With AM05, we obtain for higher manganese silicide Mn15Si26 a formation energy of -0.6 eV per atom.

Calculations on USi2 in I41/amd with revTPSS yield a spin moment of U of 1.61 μB.

With LAK, we obtain for diyttrium carbide electride a formation energy of -0.3 eV per atom.

Calculations on BiCu3O2(SeO3)2Cl in Pmmn with PBE+D3 yield a volume of 15 Å³ per atom. Experimentally, it has a volume of 14.73 Å³/atom (diffraction).

Calculations on BaTm2ZnO5 in Pnma with r2SCAN (remark: of the electrons alone, at long wavelengths) yield a refractive index of 2.04 and a birefringence of 0.0174.

Calculations on monoclinic Tl2TeI6 in P21/c with HSE06 yield a lattice constant a of 7.863 Å, a lattice constant b of 8.605 Å, a lattice constant c of 13.610 Å and a cell angle β of 124.52 degrees. Measurements on it find a = 7.765, b = 8.174, c = 13.756 Å (X-ray powder diffraction, on the paper's own axes).

With optB86b-vdW, we obtain for orthorhombic molybdenum trioxide a lattice constant a of 14.132 Å, a lattice constant b of 3.699 Å and a lattice constant c of 3.909 Å. In experiments on MoO3 (Pnma), a = 13.86, b = 3.697, c = 3.962 Å (diffraction, on the paper's own axes).

Calculations on monoclinic Li2WO6Te in P21/c with r2SCAN0 yield a theoretical least direct gap of 6.04 eV.

Calculations on orthorhombic trinickel boride in Pnma with PBEsol yield a lattice constant a of 5.131 Å, a lattice constant b of 6.546 Å and a lattice constant c of 4.332 Å. Experimentally, it has a = 5.227, b = 6.613, c = 4.39 Å (powder XRD, on the paper's own axes).

With r2SCAN, we obtain for cubic uranium monoxide in Fm-3m a cohesive energy of 6.72 eV per atom.

With MS2, we obtain for orthorhombic Fe2CuS3 (remark: in its own antiferromagnetic order) a net magnetic moment of 0.0 μB per atom.

Calculations on orthorhombic chromium(II) orthosilicate in Fddd with r2SCAN0 yield a spin moment of Cr of 3.06 μB.

Calculations on NaCrSi2O6 in C2/c with r2SCAN yield a lattice constant a of 9.589 Å, a lattice constant b of 8.708 Å, a lattice constant c of 5.278 Å and a cell angle β of 107.68 degrees. Experimentally, it has a = 9.572, b = 8.709, c = 5.268 Å (single crystal, single-crystal X-ray diffraction, on the paper's own axes).

Calculations on defect chalcopyrite mercury indium selenide with r2SCAN+rVV10 yield a cohesive energy of 2.98 eV per atom.

Calculations on orthorhombic VPbO3Cl in Pnma with MS2 yield a volume of 16 Å³ per atom.

With vdW-DF-cx, we obtain for LuSi in Cmcm a formation energy of -0.9 eV per atom.

With optB86b-vdW, we obtain for cubic thallium cadmium sulfate in P213 a bulk modulus of 36 GPa.

Calculations on orthorhombic Cr3B4 in Immm with PBE0 yield a spin moment of Cr of 2.38 μB.

With r2SCAN, we obtain for AuCu3-type Pt3Y a lattice constant a of 4.100 Å. Experiment gives it a = 4.075 Å (ordered Cu3Au type).

With rVV10, we obtain for hcp hafnium in P63/mmc an isotropic shear modulus of 56.3 GPa, an isotropic Young's modulus of 145 GPa, an isotropic Poisson's ratio of 0.284, an elastic constant C11 of 186 GPa, an elastic constant C12 of 74.6 GPa and an elastic constant C13 of 70.9 GPa. Experiment gives it a shear modulus of 56 GPa (293 K), a Young's modulus of 139 GPa (294 K), a Poisson's ratio of 0.26 (hcp, 298 K), a C11 of 181 GPa (hcp, single crystal), a C12 of 75.7 GPa (hcp, single crystal, 173 K, contains 4.1 mass% Zr) and a C13 of 66 GPa (hexagonal, single crystal, 298 K).

Calculations on roquesite (copper indium sulfide) with r2SCAN yield a lattice constant a of 5.526 Å and a lattice constant c of 11.133 Å. Experimentally, it has a = 5.528, c = 11.08 Å (chalcopyrite, 298 K).

Calculations on orthorhombic VAg2I3O11 in Pbca with BLYP yield a lattice constant a of 7.351 Å, a lattice constant b of 36.838 Å and a lattice constant c of 8.475 Å.

With SCAN, we obtain for CaWO4 in I41/a a longitudinal speed of sound of 4.83 km/s, a transverse speed of sound of 2.50 km/s and a Debye temperature of 353 K. Experiment gives CaWO4 (I41/a) a longitudinal speed of sound of 4.697 km/s (tetragonal, 293 K, Hill average of single-crystal elastic constants), a transverse speed of sound of 2.472 km/s (tetragonal, 293 K, Hill average of measured adiabatic single-crystal elastic constants) and a Debye temperature of 348.1 K (tetragonal, 295 K, from elastic constants, Hill average of single-crystal elastic constants).

With r2SCAN0, we obtain for monoclinic niobium triselenide in P21/m a volume of 22 Å³ per atom. As measured, it has a volume of 21.39 Å³/atom (diffraction).